Simulation summary

We ran PET-OMat-S (machine-learned potential) on Ga5PAs3Sb in R3m (+1.5% uniaxial strain along [11-20]) and found that its V/N is 24.6 Å³/atom.

We ran PBEsol+DMFT on Sc2IrNi3 in R-3m and found that its largest paramagnetic-state d-shell local moment at long times is 0.090 μ_B, its largest instantaneous d-shell moment m_inst is 1.030 μ_B and its quasiparticle mass renormalization is 1.302.

When Hf3ZrO in #221 is calculated with DFT (PBEsol), the B0 is 146 GPa.

We ran hybrid DFT (HSE06) on Co3Ni in #221 (at 6 GPa) and found that its net spin moment is 1.54 μ_B/atom.

We ran rev-vdW-DF2 on K2ThSnSeS3 in #6 and found that its formation energy is -1.47 eV/atom.

When ScPtAs in #216 is calculated with DFT (LDA), the V/N is 18.4 Å³/atom.

We ran DFT (LDA) on GeSb2Se4 in #166 (ε_[0001] = -2.25%, uniaxial) (remark: without LO-TO splitting) and found that its highest optical phonon frequency at Γ is 209 cm^-1.

When Si3GeSn2 in #156 is calculated with vdW-DF3-opt2, the density of states within about 0.2 eV of the Fermi energy is 0.033 states/eV per atom.

When AlN (P63mc) is measured, the shear modulus is 128 GPa (isotropic average), the Young's modulus is 345 GPa (bulk value), the C11 is 410 GPa, the C12 is 149 GPa, the C13 is 100 GPa and the C33 is 395 GPa (hexagonal, single crystal, 298 K). We ran DFT (r2SCAN) on wurtzite aluminium nitride and found that its VRH shear modulus G is 133.9 GPa, its Young's modulus (Voigt–Reuss–Hill average) is 332.0 GPa, its C11 is 412.1 GPa, its C12 is 139.8 GPa, its C13 is 106.1 GPa and its C33 is 387.1 GPa.

When Cs2AgAuTe2 in #187 (ε_[0001] = +1%, uniaxial) is calculated with PET-OMat-S+D3(BJ) (machine-learned potential) (remark: without LO-TO splitting), the highest optical phonon frequency at Γ is 142 cm^-1.

We ran MACE-MPA-0 (machine-learned potential) on BaCu2P4 in #139 and found that its V/N is 20.0 Å³/atom.

When InAl3P2As2 in #35 is calculated with DFT (r2SCAN), the formation energy is -0.60 eV/atom.

We ran DFT (PBEsol) on Ca3TaO4 in #13 (remark: without LO-TO splitting) and found that its highest optical phonon frequency at Γ is 477 cm^-1.

In experiments on unstrained Na3Sb (Na3As type, P63/mmc), the density is 2.69 g/cm³ (X-ray density). When cubic trisodium antimonide in #225 (+1.5% equibiaxial strain in (001)) is calculated with DFT (r2SCAN), the theoretical density is 3.044 g cm⁻³, the mean nearest-neighbour distance is 3.234 Å, the minimum distance from Sb to its nearest neighbors is 3.234 Å, the distance from Sb to its farthest first-shell neighbor is 3.234 Å and the out-of-plane strain ε⊥ for the (001) orientation is -1.965 %.

We ran PET-OMat-S (machine-learned potential) on Ta2Mo3N5 in #187 and found that its V/N is 10.5 Å³/atom.

We ran DFT (r2SCAN) on RaS2 in #15 (-0.8% equibiaxial strain in (001)) and found that its lowest ω_opt(Γ) (< 0 if imaginary) is 50.72 cm^-1.

Experimentally, unstrained TaCr2 (P63/mmc) has a volume of 14.11 Å³/atom (diffraction). When TaCr2 in #227 (ε_[111] = +1%, uniaxial) is calculated with DFT (PBEsol), the V/N is 13.5 Å³/atom.

We ran DFT (PBEsol) on Mg2ZnCdSe4 in #8 (+2% equibiaxial strain in (010)) and found that its V/N is 26.2 Å³/atom.

When ZrRuIrSi2 in I-4m2 is calculated with WC, the density of states within about 0.2 eV of the Fermi energy is 0.427 states/eV per atom.

We ran hybrid DFT (HSE06) on MgCdHgZnTe4 in #6 and found that its frequency of the highest optical mode at Γ in the computed cell is 249.3 cm^-1 and its ΔH_mix relative to MgCd2ZnTe4 (Pmm2) and MgHg2ZnTe4 (Pmm2) is 0.330 meV/atom.

When Ga2SbBi in #122 (constrained to the In2SbBi lattice) is calculated with DFT (r2SCAN), the mean nearest-neighbour distance is 2.862 Å and the ⟨d⟩ from the Ga site to its 4 NNs is 2.882 Å.

We ran DFT (PBEsol) on WMoPt4 in P4/mmm (+2.4% uniaxial strain along [001]) (remark: doubtful) and found that its elastic strain energy is 8.548 meV/atom.

When BaZn2N2 in P-3m1 is calculated with DFT (PBEsol), the V/N is 14.3 Å³/atom.

We ran MS2 on IrPd2NiGe2 in #115 (remark: doubtful: it includes the strain energy of another functional's geometry) and found that its formation energy is -0.42 eV/atom.